Simulation summary

[r2SCAN] Cl2CrGaS2, two-dimensional structure, using the CrGaS2Br2 cell parameters: net moment = 0.50 μB/atom
[SCAN] F2HLi [#166], (0001) plane strained biaxially by +2%, remaining dimensions unchanged: theoretical smallest direct gap = 9.099 eV
[GW (G0W0@LDA)] zinc blende BeS, -3% strain along [001], no Poisson relaxation: theoretical smallest direct gap = 7.249 eV
[SevenNet-l3i5 (machine-learned potential)] BaSrHf2S6 [P-6m2]: volume = 25.2 Å³/atom
[PBEsol] AsBGa2Sb2 [#156] (remark: doubtful): density of states within about 0.2 eV of the Fermi level = 0.035 states/eV per atom
[PBEsol] O6Pb2SnZr [#99], +0.5% equibiaxial strain in (110): mean electron mass = 0.38 m_e
[HSE06] rock salt NSc [#225]: theoretical band gap = 0.91 eV; vs experimental value: band gap 0.9 eV
[rSCAN] Au2CdLiPd4 [#47]: density of states within about 0.2 eV of the Fermi level = 0.369 states/eV per atom
[TPSS] AlAsPTl [#156]: energy of formation = -0.10 eV/atom
[PET-OMat-S (machine-learned potential)] Pt2NCl [P42], +1.5% biaxial strain in the (001) plane: energy relative to the unstrained cell = 3.418 meV/atom, mean in-plane stress, positive in tension = 1.660 GPa
[TPSS] ClKPTi [#160], uniaxially strained by -4.5% along [0001]: net moment = 0.25 μB/atom
[PBEsol] GeRu4Si3 [#6]: volume = 13.6 Å³/atom
[EAM (force field)] CsCl-type AlNi: shear modulus (Hill average) = 24.30 GPa, Young's modulus (Hill average) = 67.40 GPa, elastic constant C11 = 104.2 GPa, elastic constant C12 = 97.27 GPa, elastic constant C44 = 65.40 GPa, Poisson's ratio (Hill average) = 0.387; vs experimental value: shear modulus 76 GPa, Young's modulus 193 GPa (polycrystal, 295 K), C11 212 GPa (B2, single crystal, 298 K), C12 135.4 GPa (single crystal), C44 112 GPa (B2, single crystal, 298 K), Poisson's ratio 0.307
[MACE-MPA-0 (machine-learned potential)] Ag4CaO4Sr [#5]: energy of formation = -1.27 eV/atom
[PBE] PbSeTeZn [#160]: mean electron mass = 0.46 m_e
[MACE-MPA-0 (machine-learned potential)] Al2C4Ta3Ti3 [#164], +1.2% equibiaxial strain in (0001): volume = 13.1 Å³/atom
[MACE-MPA-0 (machine-learned potential)] VTiNbO6 [Cm]: lowest optical phonon at the zone centre (negative if imaginary) = -74.91 cm⁻¹
[MACE-MPA-0 (machine-learned potential)] Al4AsP3 [#8], uniaxially strained by -2.4% along [010]: energy relative to the unstrained cell = 4.562 meV/atom, uniaxial stress, positive in tension = -2.864 GPa
[r2SCAN] O3Sc2 [#160]: hole mass (harmonic mean over directions) = 0.992 m_e
[r2SCAN] PtS [P42/mmc], +1.5% biaxial strain in the (001) plane, other dimensions held: energy relative to the unstrained cell = 6.907 meV/atom, mean in-plane stress, positive in tension = 3.826 GPa
[LDA] GeO2Pb [#8], at 1 gigapascals: volume = 15.7 Å³/atom
[PBEsol] C38-type AlGeMn, uniaxially strained by -1% along [001]: mean transverse strain = 0.265 %
[PBE] Cs2LiVP2 [Ibam]: largest spin moment on one atom = 1.080 μB
[GFN1-xTB (tight binding)] GeSi6Sn [#160], at 3 gigapascals: theoretical band gap = 0.00 eV
[PBE] F4MgZn [#65] (remark: doubtful): hole mass (harmonic mean over directions) = 2.916 m_e
[LDA] Pb2CGe [R3m], +5.4% shear strain between [0001] and [1-100]: density of states at the Fermi level = 0.264 states/eV per atom
[LDA] C4GeSi5 [#160]: volume = 12.0 Å³/atom
[CHGNet 0.3.0+D3(BJ) (machine-learned potential)] Hg2GeSe4 [I-4], +0.5% biaxial strain in the (100) plane: energy relative to the unstrained cell = 0.108 meV/atom, mean in-plane stress, positive in tension = 0.122 GPa
[PET-OMAD-S+D3(BJ) (machine-learned potential)] SeTe2Zn3 [#156]: lowest optical phonon at the zone centre (negative if imaginary) = 26.06 cm⁻¹
[PBE] AlGaIn2Se2Te2, two-dimensional structure (remark: doubtful): ionization energy = 5.61 eV
[PET-OMat-S (machine-learned potential)] Ge3Pb2Si [#8], +3.6% strain along [001], no Poisson relaxation: energy relative to the unstrained cell = 7.603 meV/atom, uniaxial stress, positive in tension = 2.255 GPa
[PBEsol] Al2GaN3 [#36], -1.6% equibiaxial strain in (001): static permittivity = 8.9